Simulation summary

formula, space group, method, remark, result, measured
CsCl-type MgAg, -, DFT (r2SCAN), -, lattice constant a 3.299 Å, a = 3.32 Å (B2)
fluorite UO2, -, optB88-vdW, -, bulk modulus 206 GPa, "bulk modulus = 208.9 GPa (fluorite, 296 K, adiabatic, from single-crystal constants, ultrasonic pulse)"
B1 TiC, -, DFT-PBE, -, isotropic shear modulus 180 GPa; isotropic Young's modulus 435 GPa; isotropic Poisson's ratio 0.212; elastic constant C11 512 GPa; elastic constant C12 121 GPa; elastic constant C13 121 GPa, "shear modulus = 186 GPa (single crystal, 298 K, carbon-deficient, C/Ti 0.91), Young's modulus = 451 GPa (NaCl type, 298 K), Poisson's ratio = 0.19, C11 = 515 GPa, C12 = 110 GPa (single crystal)"
Li2SO4·H2O, "P21, monoclinic", r2SCAN+rVV10, -, lattice constant a 5.402 Å; lattice constant b 4.757 Å; lattice constant c 8.044 Å; cell angle β 106.80 degrees, "a = 5.455, b = 4.869, c = 8.176 Å (diffraction, on the paper's own axes)"
Hf2InC MAX phase, -, DFT (r2SCAN), -, longitudinal speed of sound 4.92 km/s; Debye temperature 377 K, "Debye temperature = 330 K (211 MAX phase, calorimetric)"
BaMn2P2, "I4/mmm, tetragonal", PBE0, in its own antiferromagnetic order, magnetic moment 0.00 μB per atom, -
Ba3ThSe7, "Imm2, orthorhombic", DFT (LDA), -, volume 29.6 Å³ per atom, -
TiOBr, "Pmmn, orthorhombic", revPBE+D3, -, lattice constant a 3.341 Å; lattice constant b 4.005 Å; lattice constant c 7.755 Å, "a = 3.487, b = 3.787, c = 8.529 Å (diffraction, on the paper's own axes)"